Simulation summary

| crystal | symmetry | method | remark | result | lab value |
|---|---|---|---|---|---|
| α-SnSe | Pnma | HSEsol | - | enthalpy of formation -0.5 eV per atom | formation enthalpy -88.6 kJ/mol |
| celestine (SrSO4) | Pnma | LAK | - | mean atomic volume 13 Å³ per atom | volume 12.79 Å³/atom (diffraction) |
| scheelite-type NaIO4 | - | HSE06+D3 | of the electrons alone, at long wavelengths | RI 1.69; optical anisotropy Δn 0.0405 | refractive index 1.705 (H0_4, tetragonal, at 589 nm, in the basal plane) |
| Ba2YInTe5 | Cmc2_1 | PBE | - | enthalpy of formation -1.3 eV per atom | - |
| NaInTe2 | I4/mcm | rVV10 | - | unit cell dimension a 8.388 Å; cell length c 7.311 Å | a = 8.33, c = 7.27 Å |
| inverse spinel CoFe2O4 | Imma | PBEsol | - | Co spin magnetic moment m_s 2.30 Bohr magnetons; Fe spin magnetic moment m_s 3.37 Bohr magnetons | - |
| LiH | Fm-3m | B3LYP | - | bulk modulus K 36 GPa | bulk modulus 32.4 GPa |
| Nb5Si3 | I4/mcm | MS2 | - | enthalpy of formation -0.6 eV per atom | formation enthalpy -485.3 kJ/mol (298 K) |
| tetragonal CsO2 | - | BEEF-vdW | - | mean atomic volume 26 Å³ per atom | volume 24.55 Å³/atom (diffraction) |
| gamma-Sn3N4 | - | HSE06+D3 | - | enthalpy of formation 0.1 eV per atom | - |
| fluorite-type LuH2 | Fm-3m | rev-vdW-DF2 | - | unit cell dimension a 4.994 Å | a = 5.034 Å (fluorite, 298 K) |
| Zn2MoO4(SeO3) | P2_1 | r²SCANh | - | unit cell dimension a 5.138 Å; b 8.302 Å; cell length c 7.223 Å; beta 98.71 ° | - |
| double perovskite Ba2YbTaO6 | - | B3LYP | - | mean atomic volume 15 Å³ per atom | volume 14.77 Å³/atom (diffraction) |
| triclinic Ag2Mo2O7 | - | r²SCAN0 | - | mean atomic volume 13 Å³ per atom | volume 13.36 Å³/atom (diffraction) |
| Li3NiCoMnO6 | C2 | HSEsol | the highest of several in any direction | ω_LO(Γ) 730 1/cm | - |
| CaMn2O4 | Pbcm | PBE | - | Mn spin magnetic moment m_s 3.02 Bohr magnetons | ordered moment 3.6 μB (orthorhombic, for Mn, 4.2 K) |